Simulation summary

triclinic CsRb3Cd4O2Te4 (P1) by SevenNet-l3i5 (machine-learned potential) → E_form -0.92 eV per atom
tetragonal In7N2P5 (I-4m2) by HSE (remark: doubtful) → optical extinction coefficient at a wavelength of 589 nm 0.516
3R-LaCuO2 by GGA-PBEsol (remark: doubtful) → hole conductivity effective mass (directional harmonic mean) 1.940 mₑ
triclinic SiH3F2NOS (P-1), at 0.5 GPa by TASK → calculated bandgap 7.81 eV
cubic ZrTiCo2 (Fm-3m) by N12 → E_form -0.32 eV per atom
monoclinic CoCu6Al7 (P2/m), +1.5% biaxial strain in the (001) plane by r²SCAN (remark: doubtful) → energy relative to the unstrained structure 2.365 meV/atom
monoclinic Ga3Al2N3P2 (Cm) by PET-OMat-S (machine-learned potential) → E_form -0.54 eV per atom
rhombohedral Y3C (R-3m), at 1.5 GPa by optB88-vdW → mean density of states in a window of roughly ±0.2 eV centred on E_F 1.072 states/eV per atom, average Fermi velocity 1.925 10⁵ m/s
monoclinic TiVPtS6 (Cm), -2% biaxial strain in the (010) plane by BEEF-vdW → magnetization M 0.11 μB/atom
monoclinic YbIn2O4 (C2/m) by GGA-PBEsol → effective mass of electrons 0.20 mₑ
hexagonal Pb5Se4Te (P-6m2) by GFN1-xTB (tight binding) (remark: without LO-TO splitting) → maximum zone-center phonon frequency (no LO-TO splitting) 188 cm⁻¹
tetragonal bismuth phosphate (I4_1/a) by CHGNet 0.3.0 (machine-learned potential) → V/N 12.1 Å3/atom; vs measured: BiPO4 (P21/m): volume 13.44 Å³/atom (diffraction)